We ran optB88-vdW on MgSc2HfN4 (P2/m) (+2% uniaxial strain along [100]) and found that its electronic density of states near the Fermi level (within about 0.2 eV) is 0.032 states/eV per atom. We ran MACE-MPA-0 (machine-learned potential) on Al₅P₄Sb (Cm) and found that its polycrystalline shear modulus in the Voigt-Reuss-Hill approximation is 40.23 GPa, its isotropic Young's modulus in the Voigt–Reuss–Hill (VRH) scheme is 104.5 GPa, its Voigt-Reuss-Hill Poisson ratio ν_VRH is 0.299, its empirically predicted hardness HV is 6.075 GPa, its polycrystalline P-wave velocity is 7.018 km s⁻¹ and its polycrystalline shear wave velocity is 3.756 km s⁻¹. We ran rigid-ion Morse (force field) on the magnesium zinc oxide MgZnO₂ (Pmmn) ((100) plane strained biaxially by +2%) and found that its atomic volume is 9.5 Å^3/atom. When BaGaAlSe4 (P4/nbm) (-0.75% biaxial strain in the (001) plane) is calculated with GGA-PBEsol, the elastic strain energy is 0.798 meV/atom and the half-trace of the in-plane stress tensor (compression negative) is -0.466 GPa. When Cd₄SSe₂Te (R3m) is calculated with HISS, the electron band mass is 0.14 m0. We ran r²SCAN on BeMgZn2S4 (P-42m) (-0.5% biaxial strain in the (100) plane) and found that its theoretical VBM–CBM gap is 3.52 eV. When Cd₃SnS₂Se₂ (Cmmm) is calculated with rev-vdW-DF2, the electronic density of states near the Fermi level (within about 0.2 eV) is 0.141 states/eV per atom, the polycrystalline shear modulus in the Voigt-Reuss-Hill approximation is 29.30 GPa, the isotropic Young's modulus in the Voigt–Reuss–Hill (VRH) scheme is 76.08 GPa, the Voigt-Reuss-Hill Poisson ratio ν_VRH is 0.298, the polycrystalline P-wave velocity is 4.111 km s⁻¹ and the polycrystalline shear wave velocity is 2.205 km s⁻¹. When RbNaBe2P2 (P4mm) is calculated with r²SCAN, the theoretical min. direct gap is 1.187 eV. When the Pd-Au-In compound Pd₂AuIn₄ (C2/m) is calculated with mBEEF, the electronic density of states near the Fermi level (within about 0.2 eV) is 0.388 states/eV per atom. When W₆GeSi (Pm3̄) is calculated with GGA-PBEsol, the atomic volume is 14.9 Å^3/atom. We ran TASK on Li3LaAs2 (P-3m1) (on the lattice of Li3LaSb2) and found that its theoretical VBM–CBM gap is 1.61 eV. We ran r²SCAN on CaCdGe (P4/nmm) and found that its atomic volume is 23.7 Å^3/atom. We ran GGA-PBEsol on the strontium tin fluoride SrSnF₆ (P312) (+3.6% shear, axes [112̄0] and [11̄00]) and found that its elastic strain energy is 0.469 meV/atom and its shear stress component is 0.242 GPa. When the thallium cadmium zinc fluoride Tl₂CdZnF₆ (Fm3̄m) is calculated with PET-MAD-S 1.6 (machine-learned potential) (remark: without LO-TO splitting), the highest optical phonon frequency at Γ is 500 cm^-1. When thortveitite-type cobalt pyroarsenate (at p = 15 GPa) is calculated with GGA-PBEsol (remark: without LO-TO splitting), the highest optical phonon frequency at Γ is 1013 cm^-1. When Au₂ZnSiTe₄ (I4̄2m) is calculated with M06-HF, the theoretical VBM–CBM gap is 4.80 eV. We ran r²SCAN on the Pd-Fe-Zn compound Pd₃FeZn₂ (P4/mmm) (in the Pd₃FeCu₂ lattice) and found that its electronic density of states near the Fermi level (within about 0.2 eV) is 0.515 states/eV per atom, its spin polarisation in the vicinity of the Fermi level is -42.87 % and its max. atomic spin moment ms is 3.359 μB. When Ti2Te (I4/mmm) is calculated with r²SCAN, the E_form is -0.46 eV atom⁻¹. We ran PET-OMAD-S (machine-learned potential) on Ba₅Te₃SSe (Cm) and found that its lowest optical phonon frequency at Γ (imaginary shown as negative) is 44.40 cm^-1. We ran evGW0@r2SCAN on barium cyanamide (R3̄m) and found that its theoretical min. direct gap is 5.955 eV. We ran GGA-PBEsol on C40 tantalum digermanide (remark: without LO-TO splitting) and found that its highest optical phonon frequency at Γ is 251 cm^-1. We ran r²SCAN on In₂Al₂PSb₃ (Pmm2) and found that its atomic volume is 29.6 Å^3/atom. When CaMgSe2 (Cmcm) is calculated with r²SCAN, the hole effective mass (harmonic mean over directions) is 0.438 m0. We ran HSE on CuAu-ordered GaAlN₂ (P4̄m2) and found that its theoretical min. direct gap is 4.178 eV. When Ti2FeSn3 (Cmmm) is calculated with GGA-PBEsol (remark: not the ground state), the electronic density of states near the Fermi level (within about 0.2 eV) is 0.761 states/eV per atom, the spin polarisation in the vicinity of the Fermi level is 20.10 %, the polycrystalline shear modulus in the Voigt-Reuss-Hill approximation is 48.58 GPa, the isotropic Young's modulus in the Voigt–Reuss–Hill (VRH) scheme is 125.0 GPa, the max. atomic spin moment ms is 1.630 μB and the Voigt-Reuss-Hill Poisson ratio ν_VRH is 0.287. We ran DFT-LDA on the Pd-Ni compound Pd₄Ni (I4/mmm) (uniaxial [110] strain of -1%) and found that its electronic density of states near the Fermi level (within about 0.2 eV) is 1.799 states/eV per atom, its spin polarisation in the vicinity of the Fermi level is -35.04 % and its max. atomic spin moment ms is 0.816 μB. When BaSrTe2 (P4/mmm) (+1% uniaxial strain along [001]) is calculated with GGA-PBEsol, the elastic strain energy is 0.885 meV/atom and the σ_uniaxial (tensile > 0) is 0.752 GPa. When cobalt monoboride (Pnma) is calculated with TM, the atomic volume is 7.5 Å^3/atom. In experiments on it, the volume is 7.86 Å³/atom (diffraction). We ran HSE on the indium gallium aluminum phosphide InGa₄AlP₆ (P3m1) (remark: without LO-TO splitting) and found that its highest optical phonon frequency at Γ is 466 cm^-1. When TiRh2In (Fm-3m) (on the lattice of MgRh2In) is calculated with DFT-LDA, the electronic density of states near the Fermi level (within about 0.2 eV) is 0.927 states/eV per atom and the avg. Fermi velocity vF is 2.419 10⁵ m/s. We ran GGA-PBEsol on the In-Sn compound InSn (P6̄m2) and found that its product of resistivity and electron mean free path in the ab plane is 6.676 10⁻¹⁶ Ω m² and its ρλ figure of merit for c-axis transport is 6.760 10⁻¹⁶ Ω m². We ran GGA-PBEsol on the Ba-Sc-Ag compound BaSc₂Ag₃ (P4/mmm) and found that its lowest optical phonon frequency at Γ (imaginary shown as negative) is 55.61 cm^-1.